With DFT (PBEsol), we obtain for AlNiY₂O₆ (R3̄) a formation energy of -2.8 eV per atom.
When PtGe (Pnma) is measured, the formation enthalpy is -90.79 kJ/mol, or -0.4705 eV/atom (direct synthesis calorimetry). With PET-OMAD-S (machine-learned potential), we obtain for PtGe (I4̄m2) a formation energy of -0.1 eV per atom.
With DFT-LDA, we obtain for CdCuO2 (P-4m2) a formation energy of -1.0 eV per atom.
With PBE+D3(BJ), we obtain for W2SSe3 (P3m1) a formation energy of -0.6 eV per atom.
Calculations on TaSbO₅ (I4mm) with rSCAN (remark: doubtful: it includes the strain energy of another functional's geometry) yield a formation energy of -2.1 eV per atom.
Calculations on ZrTa (P4/mmm) with DFT-LDA yield a formation energy of 0.2 eV per atom.
With MACE-MPA-0 (machine-learned potential), we obtain for Sn2BiTaO6 (R-3) a formation energy of -1.9 eV per atom.
With DFT (PBEsol), we obtain for HfSi₂CGe₂ (P3m1) a formation energy of 0.1 eV per atom.
Calculations on Ta₂S₅ (Cmmm) with DFT (PBE) yield a formation energy of -0.6 eV per atom.
Calculations on AuCu₂Sb (F4̄3m) with DFT (PBEsol) yield a formation energy of 0.2 eV per atom.
Calculations on Al₃B₃N₅As (Amm2) with DFT (PBE) yield a formation energy of -0.3 eV per atom.
Calculations on WSnS2Se2 (P-6m2) with SCAN (remark: doubtful: it includes the strain energy of another functional's geometry) yield a formation energy of -0.2 eV per atom.